Hf4CN3 (Pmmm) / rSCAN / N(E) within ~0.2 eV of E_F: 0.274 states/eV per atom
NbO2 (P42/mnm), keeping the TiO2 lattice / r²SCAN / N(E) within ~0.2 eV of E_F: 0.582 states/eV per atom
Hf2AgCd (P4mm), +3% (001) biaxial strain, out-of-plane dimension fixed / PBEsol / N(E) within ~0.2 eV of E_F: 0.342 states/eV per atom / mean Fermi speed: 5.176 10⁵ m/s / energy difference ΔE with respect to the unstrained lattice: 25.90 meV per atom / average in-plane normal stress (+ tensile, − compressive): 6.525 GPa
NbRu (P4/mmm), at 10 GPa / PBE (remark: doubtful: the average over energy may be far from the value at the Fermi level itself, and can even change the other way) / N(E) within ~0.2 eV of E_F: 1.116 states/eV per atom
ordered In0.5Al0.5Bi (Amm2) / PBEsol / N(E) within ~0.2 eV of E_F: 0.361 states/eV per atom / mean Fermi speed: 9.644 10⁵ m/s / Voigt–Reuss–Hill shear modulus: 24.82 GPa / VRH Young's modulus: 64.21 GPa / VRH Poisson's ratio: 0.293 / isotropic aggregate V_P: 3.153 km/s
MnSnS3 (R3) / r²SCAN / N(E) within ~0.2 eV of E_F: 0.462 states/eV per atom / spin polarization near the Fermi level: 34.15 % / maximum spin magnetic moment on a single atom: 4.256 μB
W (Im-3m) / r²SCAN / N(E) within ~0.2 eV of E_F: 0.393 states/eV per atom / mean Fermi speed: 8.689 10⁵ m/s
Pt2Cu (I4/mmm) / WC / N(E) within ~0.2 eV of E_F: 1.213 states/eV per atom / mean Fermi speed: 3.499 10⁵ m/s
Re2S3Se, sheet / vdW-DF-cx / N(E) within ~0.2 eV of E_F: 0.252 states/eV per atom
ordered Ge0.75Sn0.25 (P-4m2), +2% (100) biaxial strain, out-of-plane dimension fixed / LDA / N(E) within ~0.2 eV of E_F: 0.071 states/eV per atom / energy difference ΔE with respect to the unstrained lattice: 8.817 meV per atom / average in-plane normal stress (+ tensile, − compressive): 2.738 GPa
Hf2Pb3C3Sn2 (R3m), keeping the Ge2Pb3C3Sn2 lattice / r²SCAN / N(E) within ~0.2 eV of E_F: 0.435 states/eV per atom
δ-WN, P = 8 GPa / PBE / N(E) within ~0.2 eV of E_F: 0.500 states/eV per atom / mean Fermi speed: 7.239 10⁵ m/s
NbTi3C4 (Pmmm), biaxially strained by +1.2% in the (001) plane / PBE (remark: doubtful: the k-mesh, or the interpolation on it, may be too coarse) / N(E) within ~0.2 eV of E_F: 0.248 states/eV per atom
Ru2CB (R-3m) / PBE / N(E) within ~0.2 eV of E_F: 0.479 states/eV per atom / mean Fermi speed: 4.454 10⁵ m/s
LaCrGe3 (P63/mmc) / r²SCAN / N(E) within ~0.2 eV of E_F: 0.409 states/eV per atom / spin polarization near the Fermi level: -8.09 % / maximum spin magnetic moment on a single atom: 1.931 μB [expt.: ordered moment = 1.4 μB (hexagonal perovskite, for Cr, 5 K, neutron powder diffraction)]
TiNbSi2 (Pmm2) / rSCAN / N(E) within ~0.2 eV of E_F: 0.538 states/eV per atom / mean Fermi speed: 4.853 10⁵ m/s
Li3Pb (Fm-3m) / PBEsol / N(E) within ~0.2 eV of E_F: 0.319 states/eV per atom / mean Fermi speed: 8.380 10⁵ m/s
VSnS4 (P-3m1) / PBE (remark: doubtful) / N(E) within ~0.2 eV of E_F: 0.310 states/eV per atom / spin polarization near the Fermi level: 91.90 %
Pt2Ni2GeSi3 (Pm), biaxially strained by +1.6% in the (001) plane / SCAN / N(E) within ~0.2 eV of E_F: 0.300 states/eV per atom
CoTe2, 2D sheet, isotropic in-plane strain of -1% / revPBE / N(E) within ~0.2 eV of E_F: 0.624 states/eV per atom
Zr5Al2C3 (R-3m), uniaxial strain ε = -3% along [11-20] / PBEsol / N(E) within ~0.2 eV of E_F: 0.320 states/eV per atom / energy difference ΔE with respect to the unstrained lattice: 13.20 meV per atom / uniaxial stress (tension positive): -8.746 GPa
Pt2Bi (P4/nmm), biaxially strained by +1% in the (100) plane / PBE / N(E) within ~0.2 eV of E_F: 0.506 states/eV per atom / energy difference ΔE with respect to the unstrained lattice: 0.620 meV per atom / average in-plane normal stress (+ tensile, − compressive): 0.401 GPa
Au3Pd2Cu2Al2 (P3m1), uniaxial strain ε = +0.75% along [0001] / PBE / N(E) within ~0.2 eV of E_F: 0.343 states/eV per atom
CuPt-ordered InGaSb2 (R3m) / PW91 / N(E) within ~0.2 eV of E_F: 0.024 states/eV per atom